DFT results

We ran r²SCAN on YAlBN3 in P3m1 and found that its hole conductivity effective mass (directional harmonic mean) is 0.936 m₀.
When ZrGeO4 in P21/c is calculated with LAK (remark: doubtful: it includes the strain energy of another functional's geometry), the ΔEf is -2.8 eV per atom.
We ran DFT-LDA on Co3Cu2 in Immm and found that its a is 2.435 Å, its b lattice parameter is 3.513 Å, its c-axis length is 12.12 Å, its D_calc is 9.738 g/cm^3, its mean nearest-neighbour distance is 2.412 Å and its shortest bond length from Cu to its first coordination sphere is 2.407 Å.
When In2Te5 in I4/m is calculated with HSE, the calculated E_gap is 1.4 eV.
When AgNbO3 in R-3 is calculated with SCAN (remark: doubtful: it includes the strain energy of another functional's geometry), the ΔE relative to Pm-3m is -38.78 meV/atom.
When MnZn5O6 in Cm is calculated with r²SCAN (remark: not the ground state), the calculated E_gap is 0.0 eV.
When LaScO3 (Pnma) is measured, the band gap is 6.0 eV (onset of optical conductivity). When LaScO3 in P3m1 is calculated with HSE, the calculated E_gap is 5.0 eV.
We ran DFT-LDA on Pb2STe in P4/nmm (at 3 GPa) and found that its volume is 27 Å³/atom.
We ran GGA-PBEsol on Na3BiO4 in Cmmm ((001) plane strained biaxially by -1.6%) and found that its lowest zone-centre optic mode frequency (negative when imaginary) is 66.19 1/cm.
As measured, unstrained LaIrSi3 (I4mm) has a volume of 18.04 Å³/atom (diffraction). We ran DFT-LDA on LaIrSi3 in I4mm ((001) plane strained biaxially by -3%) and found that its volume is 17 Å³/atom.
In experiments on unstrained ZrTiO4 (alloy, Pbcn), the band gap is 3.65 eV (diffuse reflectance at room temperature). We ran GGA-PBEsol on ZrTiO4 in I-4m2 ((001) plane strained biaxially by +2%) and found that its calculated Eg (direct) is 2.400 eV.
When TaNbO5 in Pmn21 is calculated with DFT-LDA, the calculated Eg (direct) is 2.572 eV.
Experimentally, GaS (P63/mmc) has a density of 3.86 g/cm³ (298 K) and a = 3.59 Å. When beta-GaS in P63/mmc is calculated with PBE+D3(BJ), the D_calc is 3.885 g/cm^3, the mean nearest-neighbour distance is 2.355 Å, the a is 3.606 Å, the c-axis length is 15.45 Å and the smallest separation between any gallium atom and another atom is 2.355 Å.
When AgPbAlAs2 in Pmmm is calculated with PBE+D3(BJ), the volume is 27 Å³/atom.
We ran GGA-PBE on Ba3HfTi2O9 in Pmm2 (uniaxial strain ∥ [010]: -0.8%) and found that its electron effective mass is 0.82 m₀.
We ran SevenNet-0 (machine-learned potential) on Cs6O2BrI in P4/mmm and found that its isotropic shear modulus μ (Hill approximation) is 7.47 GPa, its E_VRH is 19.35 GPa, its elastic constant C11 is 27.45 GPa, its elastic constant C12 is 10.00 GPa, its elastic constant C13 is 9.86 GPa and its elastic constant C33 is 27.46 GPa.